First-principles data

compound, symmetry, case, functional, remark, result, lab value
Pb2HfSnO6, Pmm2, -2% biaxial strain in the (010) plane, HSE06@PBE, -, computed Eg (direct) 3.956 eV, -
CoZnTe2, "P-4m2, tetragonal", +3% biaxial strain in the (001) plane, CHGNet 0.3.0+D3(BJ) (machine-learned potential), -, average volume per atom 25 Å³/atom, -
Cu2ZrP2, P-3m1, "+2.4% uniaxial strain along [0001], other dimensions held", PBE, -, density of states within about 0.2 eV of the Fermi energy 0.153 states/eV per atom, -
Ti2CO2, I-4m2, -, LDA, -, heat of formation -1.9 eV atom⁻¹, -
HfTiS6, -, "2D form, -2% biaxial strain in its plane", PBEsol, doubtful, electron affinity 5.3 eV, -
C49 hafnium disilicide, "Cmcm, orthorhombic", -, r2SCAN+SOC, -, density of states within about 0.2 eV of the Fermi energy 0.237 states/eV per atom, -
Mg6S5Se, "P3m1, trigonal", "+2% biaxial strain in the (10-10) plane, other dimensions held", PBE0@PBE, -, computed bandgap 4.2 eV, -
TiSeN2S, "I-4m2, tetragonal", on the lattice of HfSeN2S, PBE+SOC, -, density of states within about 0.2 eV of the Fermi energy 0.710 states/eV per atom, -
CsCoNb2O7, "Pmc2_1, orthorhombic", -, PBE+U, -, maximum spin magnetic moment on a single atom 3.000 Bohr magnetons, -
Pt2SSe3, "P2_1/m, monoclinic", -, PBE+D3(BJ), -, average volume per atom 19 Å³/atom, -
Hf2Ta3NbN6, "P-6m2, hexagonal", -, SevenNet-l3i5 (machine-learned potential), -, heat of formation -1.3 eV atom⁻¹, -
CdHgTe2, "P3m1, trigonal", "+2% biaxial strain in the (0001) plane, other dimensions held", PET-OMat-S+D3(BJ) (machine-learned potential), -, lowest optical-branch frequency at the BZ center (negative for an imaginary mode) 23.78 cm^-1, -
osbornite (titanium nitride), -, "+2% biaxial strain in the (110) plane, other dimensions held", PET-MAD-S 1.6 (machine-learned potential), -, E(ε) − E(0) 13.62 meV per atom; average in-plane stress (σxx + σyy)/2 (tensile > 0) 10.97 GPa, -
ScCu2, I4/mmm, -1.6% biaxial strain in the (001) plane, PBE, -, lattice constant a 3.261 Å; c lattice constant 8.504 Å; volumetric mass density 6.317 g/cm3; average nearest-neighbor distance 2.671 Å; distance from scandium to the closest atom in its first coordination shell 2.745 Å; longest Sc bond length in the first coordination shell 2.763 Å, -
MgIn2TiO6, "P4/mmm, tetragonal", -, PBEsol, -, density of states within about 0.2 eV of the Fermi energy 0.232 states/eV per atom, -
Co, Fm-3m, -, MACE-MPA-0 (machine-learned potential), -, average volume per atom 11 Å³/atom, volume 11.13 Å³/atom (diffraction)
CdZnSSe, "P3m1, trigonal", -1.6% uniaxial strain along [0001], PET-OMat-S (machine-learned potential), -, lowest optical-branch frequency at the BZ center (negative for an imaginary mode) 46.28 cm^-1, -
ferruccite (sodium fluoroborate), -, "+2% biaxial strain in the (001) plane, other dimensions held", HSE06@PBE, -, computed Eg (direct) 10.13 eV, -
MoRhNi2, "P3m1, trigonal", -, PBEsol, -, heat of formation 0.0 eV atom⁻¹, -
ScIn2Al2N5, "C2/m, monoclinic", -, PBE, -, electron effective mass m* 0.20 m_e, -
CoNiSb6, C2/m, -1% biaxial strain in the (001) plane, PET-OMat-S (machine-learned potential), -, average volume per atom 24 Å³/atom, -
MnBi2Se2Te2, "R3m, rhombohedral", "+2% biaxial strain in the (0001) plane, other dimensions held", PBE+D3(BJ), -, average nearest-neighbor distance 2.894 Å; distance from bismuth to the closest atom in its first coordination shell 2.886 Å; longest Bi bond length in the first coordination shell 3.248 Å, -
Zn3S2Se, "C222, orthorhombic", -2.4% uniaxial strain along [010], Stillinger-Weber (force field), doubtful: it relaxed to a cell whose proportions differ from the given one's by over 8%, average volume per atom 19 Å³/atom, -
BaCdSn2O6, R3, -, WC, doubtful: it includes the strain energy of another functional's geometry, heat of formation -1.8 eV atom⁻¹, -
InTe (indium monotelluride), -, "2D form, +1% uniaxial strain in its plane, at right angles to a shortest lattice vector", HSE06@PBE, -, electron affinity 3.9 eV, -
TaWSi2, "P4/mmm, tetragonal", -, PBE, -, density of states within about 0.2 eV of the Fermi energy 0.680 states/eV per atom; average electron speed at the Fermi level 5.598 10⁵ m/s, -
GeSe (germanium selenide), -, "2D form, +3% uniaxial strain along a shortest lattice vector, other dimensions held", PBE, -, computed Eg (direct) 1.012 eV, -
LiMgH2, "P4/mmm, tetragonal", -, WC, doubtful: it includes the strain energy of another functional's geometry, heat of formation 0.0 eV atom⁻¹, -
SnZrSe2Te2, -, 2D form, PBE, -, computed bandgap 0.0 eV, -
Ga3AlP3As, "Amm2, orthorhombic", -1.2% uniaxial strain along [100], PBE, -, E(ε) − E(0) 1.289 meV per atom; uniaxial stress (tension positive) -1.523 GPa, -
Sr2ZrFeO6, "Fm-3m, cubic", -0.8% uniaxial strain along [110], PBE, -, volumetric mass density 5.586 g/cm3; average nearest-neighbor distance 2.086 Å; distance from oxygen to the closest atom in its first coordination shell 1.886 Å; longest O bond length in the first coordination shell 2.077 Å; mean transverse strain ε_trans 0.225 %, -
cesium-I, -, -, LDA, -, density of states within about 0.2 eV of the Fermi energy 1.280 states/eV per atom; average electron speed at the Fermi level 5.283 10⁵ m/s, -